First-principles data

crystal, symmetry, system, method, remark, result, measured
O4TiV, Cmmm, uniaxial [001] strain of -1%, PBE, -, average volume per atom 10.3 Å³ per atom, -
C5PbSi4, P3m1, -, r2SCAN+D3(BJ), -, formation energy per atom 0.17 eV atom⁻¹, -
Au3Pd2Pt2Rh, P2/m, "(001) biaxial strain, ε_∥ = -3%, ε_⊥ = 0", LDA, -, average DOS within approximately ±0.2 eV of the Fermi level 1.223 states/eV per atom, -
Zn2NBr, -, "sheet, -2% biaxial strain in its plane", PBE, -, lowest optical phonon frequency at Γ (imaginary shown as negative) 65.29 cm-1, -
EuZn3Sn8, I41/amd, -, PBE+U, -, average volume per atom 27.0 Å³ per atom, -
ordered Ta0.5Nb0.5W2.5Mo0.5, R3m, -, PBEsol, -, average volume per atom 16.0 Å³ per atom, -
AsPPbSn, R3m, -, revPBE+D3(BJ), without LO-TO splitting, maximum zone-center phonon frequency (no LO-TO splitting) 365 cm-1, -
ordered Sn0.75Ge0.25O, C2/m, -, GLLB-SC, -, reciprocal of the direction-averaged inverse hole effective mass 1.243 m₀, -
HfMoN2, P3m1, -, PW91, doubtful: it includes the strain energy of another functional's geometry, formation energy per atom -1.06 eV atom⁻¹, -
wurtzite cadmium monosulfide, P63mc, shear strain of +2.25% between the [11-20] and [0001] directions, PBE, -, lowest optical phonon frequency at Γ (imaginary shown as negative) 44.31 cm-1, -
niobium monophosphide (NbP), I41md, -, PET-MAD-S 1.6 (machine-learned potential), without LO-TO splitting, maximum zone-center phonon frequency (no LO-TO splitting) 359 cm-1, "highest zone-centre phonon 391 cm⁻¹ (single crystal, Raman at room temperature)"
Rh3Te8, R-3, -, PW91, -, average DOS within approximately ±0.4 eV of the Fermi level 0.333 states/eV per atom, -